Cs<sub>2</sub>Se<sub>3</sub>S<sub>2</sub> in #8 was studied in HSE06 hybrid DFT, where its calculated least direct gap equals 2.01 eV.
Li<sub>4</sub>Br<sub>3</sub>Cl<sub>3</sub>O<sub>6</sub> in #6 was studied in r2SCAN+rVV10, where its magnetic moment equals 0.00 μB/atom.
Within r2SCAN+rVV10, PrRh3Si2 in Imma is found to have a density of 8.68 g/cm³, an energy above competing phases of -49 meV/atom and a states at Fermi level of 0.16 per eV per atom.
BaAl2Si2 in I4/mmm (compare: structure) was studied in DFT (PBEsol), where its volume in PBEsol equals 21.30 Å³ per atom and its formation energy in PBEsol equals -0.337 eV per atom. In the lab, BaAl2Si2 (Pnma) shows a volume of 23.17 Å³/atom (90 K, diffraction).